compound; space group; case; method; remark; result; experiment
Nb4IrRhAl6; P-3m1; -; PBEsol; -; V/N 15.3 Å3/atom; -
ScTi3Bi2P2; P-6m2; P3m1 order with 28% unlike pairs; PBEsol; -; V/N 19.1 Å3/atom; -
BaTi2O5; Pnma; +1.6% uniaxial strain along [010], other dimensions held; r2SCAN; -; "direction-averaged hole mass mh (harmonic mean) 3.286 m0; strain energy 2.279 meV/atom; σ (uniaxial, tension positive) 3.705 GPa"; -
SrHg5P4; P-3m1; -; MACE-MPA-0 (machine-learned potential); without LO-TO splitting; highest-frequency Γ mode without LO–TO splitting 214 cm^-1; -
Al2O3; Pbca; -; PBEsol; -; calculated bandgap 5.62 eV; Al2O3 (phase not stated): band gap 9.0 eV (approximate)
TaW2Mo5; P4/mmm; -; TPSS; -; "N(E) within ~0.4 eV of EF 0.485 states/eV per atom; ΔE vs. I4/mmm order -1.462 meV/atom"; -
FeSi2; Cmce; -; HSE06; -; V/N 12.0 Å3/atom; volume 12.54 Å³/atom (diffraction)
Sc4Y3Te; Cmmm; -; AM05; doubtful: it includes the strain energy of another functional's geometry; E_f 0.13 eV atom⁻¹; -
B2 RhGa; Pm-3m; -; RPA@PBEsol; doubtful: it includes the strain energy of another functional's geometry; E_f -0.75 eV atom⁻¹; formation enthalpy -146.4 kJ/mol (powder, high-temperature direct synthesis calorimetry)
C10H10Cl2HgN6O2; P-1; -; r²SCAN+D3(BJ); doubtful; average electron effective mass 5.72 m0; -
MgV2F12; I-42d; -; PBE+U; -; V/N 15.1 Å3/atom; -
CuZn2P2O8; P-1; -; GAM; doubtful: it includes the strain energy of another functional's geometry; E_f -1.65 eV atom⁻¹; -
Ba2CoZnO2S2; P3m1; in the Sr2CoZnO2S2 lattice; optB88-vdW; -; highest spin moment of any atom 2.385 μ_B; -
InSe; P63/mmc; wurtzite-type initial configuration; optB86b-vdW; -; "N(E) within ~0.2 eV of EF 0.513 states/eV per atom; mean Fermi velocity ⟨vF⟩ 5.965 10⁵ m/s"; -
Hg2Y3; P4/mmm; pressure: 6 GPa; LDA; -; N(E) within ~0.2 eV of EF 1.288 states/eV per atom; -
Pb2Sn2TeSSe2; Cm; -; HSE06; doubtful: it includes the strain energy of another functional's geometry; E_f -0.43 eV atom⁻¹; -